Simulation summary

With LDA, we obtain for orthorhombic Ge2Si(1 0 0) surface [#31] (3.9 Å film, hydrogen-capped) an E_vac − E_CBM of 3.0 eV. Calculations on a neutral P vacancy defect (v_{P}) in beta-Li3PO4 (32-atom cell, from the pure elements) with LDA (remark: doubtful: it includes the strain energy of another functional's geometry) yield an E_f of 16.7 eV. With rev-vdW-DF2, we obtain for monoclinic ordered W0.5Mo0.5S1.5Se0.5 [#8] (remark: doubtful: it includes the strain energy of another functional's geometry) a ΔHf of -0.9 eV/atom. When InSb (F-43m) is measured, the ionisation energy is 4.8 eV (photoemission threshold). Calculations on the (11-20) surface of wurtzite InSb [P63mc] (9.2 Å film) with rev-vdW-DF2 yield an ionization potential of 4.9 eV. With PBEsol, we obtain for rhombohedral MnMgS3 [#148] a maximum atom-resolved spin moment of 2.561 μ_B. Experiment gives GeS (orthorhombic (GeS-type, Pnma)) an ionisation energy of 5.7 eV (photoemission). Calculations on a sheet of orthorhombic GeS [Pnma] (3 layers) with PBE yield an ionization potential of 5.0 eV. With PBEsol, we obtain for the (001) surface of YGe3 [Cmcm] (7.8 Å film) an electronic density of states near the Fermi level (within about 0.2 eV) of 0.447 states/eV per atom. With MACE-MPA-0 (machine-learned potential), we obtain for γ-AlH3(0 1 0) surface (3.7 Å film) a surface energy γ of 0.5 J/m^2. Calculations on a sheet of rhombohedral YCl [#166] (2 layers) with r2SCAN+rVV10 yield an E_vac − EF of 4.7 eV. With PBEsol, we obtain for trigonal Zn2SrAsSb(11-20) surface [#156] (4.3 Å film) a calculated smallest direct gap of 1.431 eV. Calculations on a sheet of GeCrTe3 with PBE yield an E_vac − E_CBM of 4.6 eV. With PBE, we obtain for a neutral Cu-on-S antisite (Cu_{S}) (next to 1 Li and 3 Zr) in tetragonal Zr4CuLiS8 [#119] (28-atom cell) a mean outward relaxation of the nearest neighbours around the defect of 0.537 Å and a largest atomic shift in the host crystal of 1.768 Å. Measurements on undoped La2O3 (P-3m1) find a band gap of 6.0 eV (approximate). Calculations on a N-on-O substitution (N_{O}) (12-fold site) in monoclinic La2O3 [#12] (under -4.5% of biaxial strain in the (11-20) plane, 1 in 15) with r²SCAN yield a calculated largest energy gap near the Fermi level of 1.806 eV and a calculated energy gap between occupied and unoccupied states of 1.046 eV. Calculations on NiAs-type TiS(10-10) surface (5.5 Å film) with r²SCAN yield an electronic density of states near the Fermi level (within about 0.2 eV) of 0.540 states/eV per atom. With SCAN, we obtain for a Cl-on-Se substitution (Cl_{Se}) (site 3 of 3) in monoclinic ordered SnS1.25Se0.75 [#6] (1 in 6) (remark: doubtful: it includes the strain energy of another functional's geometry) a substitution energy E_sub of -0.6 eV. Calculations on a neutral Al-on-As antisite (Al_{As}) in orthorhombic Al3PAs2 [#44] (30-atom cell) with r2SCAN+D3(BJ) yield a maximum atom-resolved spin moment of 0.171 μ_B.